Calculated properties

Compound	Space group	System	Functional	Remark	Calculated band gap [eV]	observed
GeSc<sub>2</sub>S<sub>4</sub>	I-4m2, no. 119	-	PBEsol	-	0.23	-
Sb2AsPO10	C2	+1.5% uniaxial strain along [001]	PBE+D3	-	1.86	-
VWS4	#187	-	MS2	-	0.00	-
In2PAs	P3m1	-	r2SCAN	-	0.45	-
rutile titanium dioxide	-	-	LDA	-	1.83	band gap = 3.03 eV (rutile)
YSc4InN6	Amm2	+1.2% biaxial strain in the (001) plane	vdW-DF-cx	-	1.02	-
Ti4TaN5	Immm	-	HSE06	-	0.00	-
FePt<sub>3</sub>Ni<sub>2</sub>	P2/m, no. 10	ε<sub>biax</sub> = +1.6% in the (001) plane	PBEsol	-	0.00	-
KNaNiF<sub>4</sub>	Fmm2, no. 42	-	PW91	-	1.77	-
ZrMoSe4	P-6m2	at 6 GPa	rev-vdW-DF2	-	0.00	-
ZrSSe	P3m1, no. 156	[11-20] axis strained by +2.4%, remaining dimensions unchanged	GW (G0W0 from PBE)	-	1.10	unstrained ZrSSe (alloy, P-3m1): band gap = 1.32 eV (optical absorption)
Co<sub>3</sub>PdSi<sub>4</sub>	R3, no. 146	ε<sub>biax</sub> = -2% in the (10-10) plane	PBE	-	0.00	-
HfWO5	I4mm	-	PBEsol	-	1.52	-
nickel diarsenide	C2/c, no. 15	-	r2SCAN	-	0.44	NiAs2 (β, rammelsbergite, marcasite type, Pnnm): band gap = 0.05 eV (ceramic, approximate thermal gap from 400-500 K data, sintered sample, resistivity versus temperature)
MoCoNi	I4mm, no. 107	constrained to the FeCoNi lattice	PBEsol	-	0.00	-
YRh<sub>2</sub>Si<sub>2</sub>	I4/mmm, no. 139	-	WC	-	0.00	-
AlGa<sub>3</sub>B<sub>4</sub>N<sub>4</sub>P<sub>4</sub>	P-6m2, no. 187	ε<sub>biax</sub> = +2% in the (0001) plane	HSE06@PBE	-	0.62	-
indium monotelluride	-	atomically thin sheet, -2% equibiaxial in-plane strain	PBE0@PBE	-	2.97	-
cubic lanthanum aluminate	-	ε<sub>biax</sub> = -2% in the (111) plane	HSE03	-	4.57	unstrained LaAlO3 (R-3c): band gap = 5.6 eV (single crystal, optical measurement)
L10 PtV	-	constrained to the PtMn lattice	PBEsol	-	0.00	-
Nb6CdIn	Pm-3	-	PBE	-	0.00	-
RuCoNi<sub>2</sub>	P-6m2, no. 187	-	PBEsol	-	0.00	-
beta-ThNi<sub>2</sub>P<sub>2</sub>	-	+2.25% biaxial strain in (100), no Poisson relaxation	PBEsol	-	0.00	-
half-Heusler TiPtGe	-	ε<sub>biax</sub> = +0.8% in the (001) plane	GW (G0W0 from PBEsol)	-	1.20	-
β-Si3N4	P63/m	at 4 GPa	PBEsol	-	4.23	Si3N4 (cubic spinel, Fd-3m) at ambient pressure: band gap = 4.8 eV (powder, soft X-ray absorption and emission spectroscopy)
Li<sub>3</sub>TaNb<sub>2</sub>O<sub>9</sub>	Cm, no. 8	-	PBEsol	-	2.71	-
Ga<sub>4</sub>Al<sub>2</sub>P<sub>5</sub>Sb	Cm, no. 8	ε<sub>biax</sub> = -0.8% in the (010) plane	HSE06@PBE	-	1.35	-
ordered Sn<sub>0.25</sub>Si<sub>0.75</sub>	P-4m2, no. 115	-	MS2	-	0.61	-
ordered Sn<sub>0.25</sub>Ge<sub>0.75</sub>Se	Pm, no. 6	+1.5% biaxial strain in (001), no Poisson relaxation	HSE06@PBE	doubtful: the step to a band edge, which was taken from another method's bands, may not hold here	1.22	-
WHfTe<sub>4</sub>	-	atomically thin sheet, +1% equibiaxial in-plane strain	HSEsol	-	0.00	-
CaY	Pm-3m, no. 221	-	revPBE	-	0.00	-
anti-K2NiF4-type Ca<sub>4</sub>Bi<sub>2</sub>O	-	under uniaxial strain of -1.5% in the [001] direction	PBE+D3(BJ)	-	0.68	-